Computed values

Calculations on the (110) surface of ZrRuCoGa (F-43m) (6.5 Å film) with DFT-r2SCAN yield a mean nearest-neighbour distance of 2.563 Å, a geometric slab thickness excluding atomic radii of 4.443 Å and a minimum interatomic distance of 2.453 Å. Calculations on VGeO4 (I41md) with MGGAC yield a lowest photon energy hν with α ≥ 10 μm⁻¹ of 2.536 eV, a reflectivity R(λ = 589 nm) of 21.79 %, a real refractive index (589 nm) of 2.748, an extinction coefficient k at 589 nm of 0.078, a real refractive index (193 nm) of 2.319 and an extinction coefficient k at 193 nm of 1.048. Calculations on Ga incorporated on the Si sublattice (Ga_{Si}) (site 4 of 4) in cobalt palladium silicide CoPd3Si4 (Pm) (1 in 16) with DFT-HSE06 (remark: doubtful: it includes the strain energy of another functional's geometry) yield a substitutional energy of -0.05 eV. Calculations on a neutral Au vacancy (V_{Au}) (next to 4 Au, 6 Mn and 2 Pd) in Mn-Pd-Au compound Mn2PdAu3 (Cmmm) (36-atom cell) with DFT-PBEsol yield a density of states N(E) averaged over approximately EF ± 0.4 eV of 0.527 states/eV per atom, a total magnetic moment per cell of 0.000 μB and a maximum spin magnetic moment on a single atom of 4.010 μB. Calculations on the (0001) surface of TaNi3 (R-3m) (6.4 Å film) with DFT-r2SCAN yield a calculated E_gap of 0.00 eV. Calculations on Sc6Ag5Bi (Immm) with OFR2 yield a density of states N(E) averaged over approximately EF ± 0.4 eV of 0.935 states/eV per atom. Calculations on ordered Hg0.2Zn0.8S0.2Te0.8 (R3m) with r2SCAN+rVV10 (remark: doubtful: the gap is so narrow that the bands may be inverted) yield an electron band mass of 0.07 m0. With DFT-PBEsol, we obtain for the (001) surface of V-W compound VW (P4/nmm) (12.2 Å film) a density of states N(E) averaged over approximately EF ± 0.2 eV of 1.317 states/eV per atom. With DFT-r2SCAN, we obtain for the Ti-Pd-In compound TiPdIn (P-62m) (remark: doubtful) a lowest ω_opt(Γ) (< 0 if imaginary) of 75.91 cm⁻¹. With DFT-r2SCAN, we obtain for the (100) surface of rhodium cobalt selenide Rh2CoSe6 (C2/m) (9.1 Å film) a work function φ of 5.05 eV. With DFT-r2SCAN, we obtain for the (001) surface of titanium oxide TiO2 (Pnma) (18.1 Å film) a valence band maximum below the vacuum level of 6.89 eV. Experimentally, TiO2 (P42/mnm) has an ionisation energy of 7.36 eV (single crystal, (001) face, photoelectron spectroscopy). Calculations on the (010) surface of barium nickel fluoride BaNiF4 (Cmc2_1) (7.2 Å film) with DFT-r2SCAN yield a surface energy of 0.35 J/m^2. With DFT-HSE06, we obtain for the (001) surface of Ca-Ir-In compound CaIrIn4 (Pmma) (22.3 Å film) a work function φ of 3.46 eV. Calculations on a neutral Hg vacancy (V_{Hg}) (site 1 of 3) in ordered Hg0.375Zn0.625S0.75Se0.25 (P3m1) (48-atom cell, from the pure elements) with MACE-MPA-0 (machine-learned potential) yield a defect formation energy of 1.36 eV. Calculations on the (010) surface of Ca-Cd-Bi compound Ca2CdBi2 (Cmc2_1) (17.5 Å film) with DFT-PBEsol yield an EA of 2.93 eV. With DFT (LDA), we obtain for the barium hafnium tungsten nitride BaHfWN4 (P2_1/m) (remark: doubtful) a harmonic average of the effective mass of holes over crystal directions of 1.344 m0.